Simulation summary

As measured, As (R-3m) has a Debye temperature of 275 K (calorimetric, fit at T near theta/2). simple cubic As was studied in SevenNet-0 (machine-learned potential), where its longitudinal speed of sound in a polycrystal equals 4.813 km/s, its transverse speed of sound in a polycrystal equals 2.803 km/s and its elastic Debye temperature equals 339.2 K.
In the lab, Y2O3 (Ia-3) shows a longitudinal speed of sound of 6.66 km/s (cubic, polycrystal, 298 K, resonance), a transverse speed of sound of 3.712 km/s (polycrystal, 99.7% dense, ultrasonic) and a Debye temperature of 451 K. Within MACE-MPA-0 (machine-learned potential), C-type Y$_2$O$_3$ is found to have a longitudinal speed of sound in a polycrystal of 6.709 km/s, a transverse speed of sound in a polycrystal of 3.579 km/s and an elastic Debye temperature of 479.1 K.
Within PET-OMAD-S (machine-learned potential), B2 TiRu is found to have a longitudinal speed of sound in a polycrystal of 6.260 km/s, a transverse speed of sound in a polycrystal of 3.429 km/s and an elastic Debye temperature of 471.1 K.
Within CHGNet 0.3.0 (machine-learned potential), B2 HfCo in Pm-3m (remark: not the ground state) is found to have a longitudinal speed of sound in a polycrystal of 3.605 km/s, a transverse speed of sound in a polycrystal of 1.161 km/s and an elastic Debye temperature of 156.9 K.
Within SevenNet-l3i5 (machine-learned potential), K2BiNbO6 in Fm-3m is found to have a longitudinal speed of sound in a polycrystal of 6.520 km/s, a transverse speed of sound in a polycrystal of 3.855 km/s and an elastic Debye temperature of 524.3 K.
In experiments on Si (Fd-3m) at ambient pressure, the transverse speed of sound is 5.84 km/s and the Debye temperature is 640 K. In experiments on Si (cubic, Fd-3m) at ambient pressure, the longitudinal speed of sound is 9 km/s. diamond cubic Si (under an applied pressure of 1.5 GPa) was studied in Tersoff (force field), where its longitudinal speed of sound in a polycrystal equals 8.559 km/s, its transverse speed of sound in a polycrystal equals 4.678 km/s and its elastic Debye temperature equals 574.6 K.
Within CHGNet 0.3.0 (machine-learned potential), HfCd$_2$ in Fd$\bar{3}$m is found to have a longitudinal speed of sound in a polycrystal of 4.071 km/s, a transverse speed of sound in a polycrystal of 1.663 km/s and an elastic Debye temperature of 202.7 K.
Within PBEsol, RuGe in Pm$\bar{3}$m (with the lattice vectors of RuSi) is found to have a longitudinal speed of sound in a polycrystal of 6.781 km/s, a transverse speed of sound in a polycrystal of 3.363 km/s and an elastic Debye temperature of 486.7 K.
When unstrained ZrN (B1, Fm-3m) is measured, the Debye temperature is 515 K (calorimetric, computed per mole of metal atoms, not per mole of all atoms, low-temperature specific heat). ZrN in Fm-3m (on the lattice of TiN) was studied in MACE-MPA-0 (machine-learned potential), where its longitudinal speed of sound in a polycrystal equals 10.24 km/s, its transverse speed of sound in a polycrystal equals 4.825 km/s and its elastic Debye temperature equals 762.7 K.
Within PET-OMat-S (machine-learned potential), Sc$_3$SnN in Pm$\bar{3}$m is found to have a longitudinal speed of sound in a polycrystal of 6.203 km/s, a transverse speed of sound in a polycrystal of 3.657 km/s and an elastic Debye temperature of 462.1 K.
As measured, SrTiO3 (Pm-3m) has a longitudinal speed of sound of 8.03 km/s (perovskite, isotropic aggregate value), a transverse speed of sound of 4.78 km/s (perovskite structure, polycrystal) and a Debye temperature of 689.6 K (perovskite, cubic, 298 K, from elastic constants, Hill average of single-crystal constants, ultrasonic pulse). tausonite (SrTiO$_3$) (initialized in Pm-3m symmetry) was studied in MACE-MPA-0 (machine-learned potential), where its longitudinal speed of sound in a polycrystal equals 8.003 km/s, its transverse speed of sound in a polycrystal equals 4.668 km/s and its elastic Debye temperature equals 668.4 K.
Within GFN1-xTB (tight binding), Ga$_2$Al$_2$NP$_3$ in Cm is found to have a longitudinal speed of sound in a polycrystal of 6.256 km/s, a transverse speed of sound in a polycrystal of 3.502 km/s and an elastic Debye temperature of 432.5 K.
δ-WN in P-6m2 was studied in r²SCAN+rVV10, where its longitudinal speed of sound in a polycrystal equals 6.416 km/s, its transverse speed of sound in a polycrystal equals 3.370 km/s and its elastic Debye temperature equals 518.7 K.
Experiment gives CoO (Fm-3m) a longitudinal speed of sound of 6.56 km/s (293 K), a transverse speed of sound of 3.32 km/s (293 K) and a Debye temperature of 515.5 K (rock salt, single crystal, 295 K, from elastic constants, ultrasonic pulse). Within rigid-ion Morse (force field), cubic CoO in Fm$\bar{3}$m (remark: not the ground state) is found to have a longitudinal speed of sound in a polycrystal of 6.618 km/s, a transverse speed of sound in a polycrystal of 3.808 km/s and an elastic Debye temperature of 593.5 K.
SrCdHf$_2$O$_6$ in Fm$\bar{3}$m was studied in SevenNet-l3i5 (machine-learned potential), where its longitudinal speed of sound in a polycrystal equals 5.970 km/s, its transverse speed of sound in a polycrystal equals 3.257 km/s and its elastic Debye temperature equals 448.6 K.
Experiment gives FeNi3 (phase not stated) a Debye temperature of 400 K (calorimetric, approximate value, specific heat). Within MEAM (force field), awaruite (FeNi$_3$) is found to have a longitudinal speed of sound in a polycrystal of 6.017 km/s, a transverse speed of sound in a polycrystal of 3.322 km/s and an elastic Debye temperature of 492.3 K.
Within PET-OMat-S (machine-learned potential), B2 ZnLa is found to have a longitudinal speed of sound in a polycrystal of 3.247 km/s, a transverse speed of sound in a polycrystal of 1.665 km/s and an elastic Debye temperature of 186.1 K.
Ni8CN in Fm-3m was studied in MACE-MPA-0 (machine-learned potential), where its longitudinal speed of sound in a polycrystal equals 6.298 km/s, its transverse speed of sound in a polycrystal equals 3.189 km/s and its elastic Debye temperature equals 491.1 K.
Within MACE-MPA-0 (machine-learned potential), Sb$_4$Si$_3$O$_{12}$ in I$\bar{4}$3d is found to have a longitudinal speed of sound in a polycrystal of 4.433 km/s, a transverse speed of sound in a polycrystal of 2.995 km/s and an elastic Debye temperature of 391.4 K.
TiNi$_3$ in Pm$\bar{3}$m (with the lattice vectors of TiPt$_3$) was studied in PET-OMat-S (machine-learned potential), where its longitudinal speed of sound in a polycrystal equals 3.903 km/s, its transverse speed of sound in a polycrystal equals 2.499 km/s and its elastic Debye temperature equals 328.9 K.
Measurements on AgZn (Pm-3m) find a Debye temperature of 217 K (from the low-temperature heat capacity, on a polycrystal). Within MACE-MPA-0 (machine-learned potential), AgZn in P4/mmm (P4/mmm before relaxation) (remark: doubtful) is found to have a longitudinal speed of sound in a polycrystal of 3.568 km/s, a transverse speed of sound in a polycrystal of 1.491 km/s and an elastic Debye temperature of 198.9 K.
Within SevenNet-l3i5 (machine-learned potential), NiSn in Pm$\bar{3}$m (with the lattice vectors of NiAl) is found to have a longitudinal speed of sound in a polycrystal of 6.574 km/s, a transverse speed of sound in a polycrystal of 2.333 km/s and an elastic Debye temperature of 344.6 K.
Within r²SCAN, kappa-carbide Fe$_3$AlC (remark: doubtful) is found to have a longitudinal speed of sound in a polycrystal of 6.849 km/s, a transverse speed of sound in a polycrystal of 3.777 km/s and an elastic Debye temperature of 564.9 K.
Within SevenNet-l3i5 (machine-learned potential), La$_2$ZnTiO$_6$ in Fm$\bar{3}$m is found to have a longitudinal speed of sound in a polycrystal of 6.091 km/s, a transverse speed of sound in a polycrystal of 2.873 km/s and an elastic Debye temperature of 415.4 K.